DFT results

| crystal | symmetry | system | functional | result | experiment |
|---|---|---|---|---|---|
| trigonal Co$_2$Pt | P$\bar{3}$m1, no. 164 | +2% (0001) biaxial strain | DFT (PBEsol) | calculated electronic band gap 0.00 eV | - |
| Sn6N6TeS2 | P-31m | - | AM05 | heat of formation 0.21 eV atom⁻¹ | - |
| wolframite nickel tungstate | - | up-up-down-down spin configuration | HSEsol | maximum local spin moment 1.688 μ_B; total energy relative to the ferromagnetically initialised calculation -2.734 meV per Ni atom | NiWO4 (P2/c): ordered moment 2.25 μB (for Ni, by neutron diffraction, on a single crystal) |
| tetragonal CuCo$_2$Al$_3$ | I4/mmm, no. 139 | - | PET-OMAD-S (machine-learned potential) | volume per atom 11.7 Å3/atom | - |
| tetragonal TiCoNi$_2$Ge$_2$ | P4mm, no. 99 | in the TiPdNi$_2$Ge$_2$ lattice | HISS | total magnetic moment per atom 0.58 μ_B/atom | - |
| tetragonal Cr$_8$Al | I4/mmm, no. 139 | - | MS2 | calculated electronic band gap 0.00 eV | - |
| Nb6V | R-3 | +1.5% biaxial strain in the (0001) plane, other dimensions held | DFT (r2SCAN) | calculated electronic band gap 0.00 eV | - |
| CuSe | R3m | - | DFT (r2SCAN) | volume per atom 20.2 Å3/atom | CuSe (P63/mmc): volume 19.31 Å³/atom (diffraction) |
| Mg4SnSiO8 | P3m1 | -1% uniaxial strain along [1-100] | DFT (LDA) | electron effective mass m* 0.42 m0 | - |
| δ-Pd$_2$Al$_3$ | P$\bar{3}$m1, no. 164 | - | revTPSS | density of electronic states g(E) within roughly 0.2 eV on either side of the Fermi level 0.238 states/eV per atom | - |
| tetragonal USbTe | I4/mmm, no. 139 | - | MVS | total magnetic moment per atom 0.92 μ_B/atom | USbTe (P4/nmm): saturation moment per atom 0.6433 μB (2 K, vibrating-sample magnetometry) |
| trigonal RbLiGeF$_6$ | P312, no. 149 | +2% (11$\bar{2}$0) biaxial strain | DFT (PBEsol) | median of the energy distribution of optical transitions 15.18 eV; ΔE vs. the undeformed cell 1.036 meV per atom; mean in-plane stress (negative in compression) 0.923 GPa | - |
| alpha-nickel molybdate | - | +2.4% (001) biaxial strain, out-of-plane dimension fixed | PBEsol+DMFT | calculated electronic band gap 3.13 eV | unstrained NiMoO4 (C2/m): optical gap 2.81 eV (powder, UV-Vis diffuse reflectance) |
| tetragonal LaZnAl$_2$Si | I4mm, no. 107 | - | DFT (r2SCAN) | volume per atom 19.4 Å3/atom | - |
| tetragonal CoCuAuNi$_2$ | P4mm, no. 99 | - | DFT (PBEsol) | unit cell dimension a 2.649 Å; lattice constant c 17.07 Å; crystal density 12.11 g/cm3; average distance from each atom to its closest neighbor 2.483 Å; shortest Au–X distance (X in the first shell) 2.649 Å; largest Au–ligand distance in the first coordination shell 2.713 Å | - |
| orthorhombic Cs$_2$PdS$_2$ | Cmc2$_1$, no. 36 | -1.2% (100) biaxial strain | evGW0@r2SCAN | calculated electronic band gap 2.71 eV | - |